DFT results

| crystal | symmetry | case | theory | result | measured |
|---|---|---|---|---|---|
| Y3Fe4Si6 | Cmmm | u: 6.1, double counting: fixed, bands: r2scan, kelvin: 600 | r2SCAN+DMFT at 600 K with U = 6.1 eV and a fixed double counting, paramagnetic | E_g (DMFT, paramagnetic) 0.0 eV; largest long-time local moment (z component, paramagnetic DMFT) 0.98 Bohr magnetons; maximum root-mean-square z component of the instantaneous local moment in DMFT 1.94 Bohr magnetons | - |
| triclinic Rb7TlGe7SiTe12 | P1 | - | r2SCAN+rVV10 | heat of formation -0.50 eV per atom | - |
| hexagonal hafnium manganese telluride Hf6MnTe2 | P-62m | - | r²SCAN | maximum local magnetic moment 2.29 Bohr magnetons; saturation magnetization 0.14 T; magnitude of the spin polarisation of the Fermi-level density of states 7 %; FM stabilisation energy against the most favourable competing order 26.6 meV per magnetic atom | - |
| Li5AlSe4 | P-42m | - | r²SCAN | total magnetic moment per atom 0.00 μ_B/atom | - |
| orthorhombic titanium tantalum carbide Ti2TaC3 | Pnma | - | PBEsol+DMFT at 600 K with a fixed double counting, paramagnetic | E_g (DMFT, paramagnetic) 0.0 eV; DMFT mass enhancement 1.06; Sommerfeld coefficient γ per formula unit from DMFT 3.7 mJ/(mol K²); equal-time local moment from DMFT 1.5 Bohr magnetons; DMFT local moment m_loc on long timescales 0.00 Bohr magnetons | - |
| orthorhombic barium scandium nitride Ba3Sc2N4 | Pnna | - | r²SCAN | mean atomic volume 20.5 A^3/atom | - |
| triclinic Be4AlO4N | P1 | - | r²SCAN | crystallographic density D_x 3.07 g cm⁻³; decomposition energy (negative if stable) 127 meV/atom; E_coh per atom 6.08 eV per atom | - |
| tetragonal intermetallic Mn3Ni | P4/nmm | - | r²SCAN | total magnetic moment per atom 0.00 μ_B/atom | - |
| (211)-oriented cubic cesium triiodogermanate surface | - | - | r²SCAN | E_surf 0.09 J/m^2 | - |
| orthorhombic beryllium nickel oxide Be4NiO5 | Pmn2_1 | - | r²SCAN | elastic shear modulus 143 GPa; elastic modulus (E) 352 GPa | - |
| orthorhombic lanthanum gallium technetium oxide LaGaTcO5 | Pbam | - | r²SCAN | mean atomic volume 12.5 A^3/atom | - |
| A15 trimolybdenum silicide | Pm-3n | - | r²SCAN | mean atomic volume 14.6 A^3/atom | volume = 14.58 Å³/atom (diffraction) |
| monoclinic YSn2S3Cl | Cm | - | r2SCAN+rVV10 | elastic shear modulus 21 GPa; elastic modulus (E) 52 GPa | - |
| ZnZrN | P4/nmm | - | PET-MAD, harmonic, on a structure that the potential relaxed and DFT didn't | lowest Γ-point optical phonon frequency from a machine-learned potential (negative if imaginary) 11 cm^-1; ω_max(Γ) (MLIP, no LO-TO splitting) 509 cm^-1; MLIP-predicted frequency of the softest cell-doubling mode (negative for an unstable mode) -58 cm^-1; most negative phonon frequency (MLIP, 0 if no imaginary modes) -58 cm^-1; maximum phonon frequency (machine-learning potential) 511 cm^-1 | - |
| trigonal lithium hafnium titanium telluride Li5Hf3Ti4Te14 | P-3m1 | double counting: fixed, bands: r2scan, kelvin: 600 | r2SCAN+DMFT at 600 K with a fixed double counting | percentage of magnetic-ion-derived states at the poorer edge of the DMFT gap E_g, reported as 0 if E_g is zero or set by a wide band 0.00 % | - |
| PtWSe4 | C2/m | - | r2SCAN+rVV10 | mean atomic volume 21.3 A^3/atom | - |